{"formula": "WRu2Ga", "sg": "P4/mmm", "case": "Sn substituting for Ga, 1 in 8", "xc": "BEEF-vdW", "electronic density of states near the Fermi level (within about 0.4 eV) [states/eV per atom]": 0.642}
{"formula": "WP2", "sg": "C2/m", "case": "Ag substitutional on W (AgW), 1 in 12", "xc": "r2SCAN+SOC", "electronic density of states near the Fermi level (within about 0.4 eV) [states/eV per atom]": 0.318}
{"formula": "USi3", "sg": "Pm-3m", "case": "(111) surface, 11.5 Å film", "xc": "HSE06", "computed energy band gap [eV]": 0.0, "experimental value": "bulk USi3 (Pm-3m): band gap 0 eV (a metal, no gap)"}
{"formula": "La2Y2Ge2O", "sg": "I4/mmm", "xc": "HISS", "computed energy band gap [eV]": 0.0}
{"formula": "Fe", "sg": "R-3m", "xc": "PBEsol+DMFT", "largest local d moment surviving at long times in the paramagnet [μ_B]": 0.463, "largest equal-time local magnetic moment of any d shell [μ_B]": 1.897, "quasiparticle mass renormalization": 1.602}
{"formula": "Cs2GeBr6", "sg": "Fm-3m", "xc": "PET-OMat-S (machine-learned potential)", "atomic volume [A^3/atom]": 38}
{"formula": "CaPdGa2Ge(100) surface", "sg": "I4mm", "case": "6.2 Å film", "xc": "HSE06", "remark": "doubtful: it includes the strain energy of another functional's geometry", "specific surface energy [J/m²]": 1.0}
{"formula": "Rb2MgCl2I2(100) surface", "sg": "I4/mmm", "case": "12.7 Å film", "xc": "r2SCAN+rVV10", "ionisation energy [eV]": 5.6}
{"formula": "Li4ZnCdGe2S8", "sg": "Amm2", "xc": "r2SCANh", "remark": "doubtful: it includes the strain energy of another functional's geometry", "mixing energy relative to Li2CdGeS4 and Li2ZnGeS4 in the I-42m structure [meV atom⁻¹]": 5.579}
{"formula": "SrZrPd2", "sg": "P4/mmm", "case": "(110) surface, 9.6 Å film", "xc": "MACE-MPA-0 (machine-learned potential)", "specific surface energy [J/m²]": 0.7}
{"formula": "Heusler TiCo2Sn", "sg": "Fm-3m", "xc": "PBEsol", "atomic volume [A^3/atom]": 14, "experimental value": "volume 13.96 Å³/atom (diffraction)"}
{"formula": "In3AlAs2Sb2", "sg": "P1", "case": "neutral Al vacancy, 32-atom cell, from the pure elements", "xc": "PET-OMat-S (machine-learned potential)", "energy of formation [eV]": 2.6}
{"formula": "inverse spinel CuGa2O4", "sg": "Imma", "xc": "r2SCAN0", "computed widest band gap in the vicinity of the Fermi level [eV]": 4.325, "computed ε(lowest unoccupied) − ε(highest occupied) [eV]": 4.325, "maximum local spin moment [μ_B]": 0.801, "experimental value": "CuGa2O4 (amorphous): optical gap 3.59 eV (film, as-deposited by RF sputtering, not crystallized, Tauc plot)"}
{"formula": "Rb2ScSbTe4", "sg": "P2/m", "xc": "HSE06", "formation enthalpy [eV per atom]": -1.0}
{"formula": "Pb8S2TeSe5", "sg": "I4/mmm", "xc": "r²SCAN", "atomic volume [A^3/atom]": 30}
{"formula": "Zr2Cu2GeSiAs2", "sg": "P-4m2", "xc": "r²SCAN", "electronic density of states near the Fermi level (within about 0.4 eV) [states/eV per atom]": 0.181}